Simulation summary

Compound; Space group; System; Theory; Remark; Result; measured
quartz (silica); P3221, No. 154; -0.5% biaxial strain in the (0001) plane; LDA; -; atomic volume 12.2 A^3/atom; unstrained SiO2 (P3221): volume = 12.55 Å³/atom (diffraction)
trigonal WHfSSe3; P3m1, No. 156; -; PBE+D3(BJ); -; "mass density 8.262 g/cm3; mean nearest-neighbour distance 2.564 Å; lattice constant a 3.414 Å; unit cell dimension c 12.57 Å; average nearest-neighbor distance at the 6-coordinate Hf site 2.633 Å"; -
cubic zinc sulfide; -; +2% uniaxial strain along [111]; Stillinger-Weber (force field); without LO-TO splitting; highest optical phonon frequency at Γ 473 1/cm; unstrained ZnS (F-43m): highest zone-centre phonon = 277.5 cm⁻¹ (16 K, Raman scattering)
monoclinic CoIr2NiSi4; Pm, No. 6; -; WC; -; density of electronic states g(E) within roughly 0.2 eV on either side of the Fermi level 0.304 states/eV per atom; -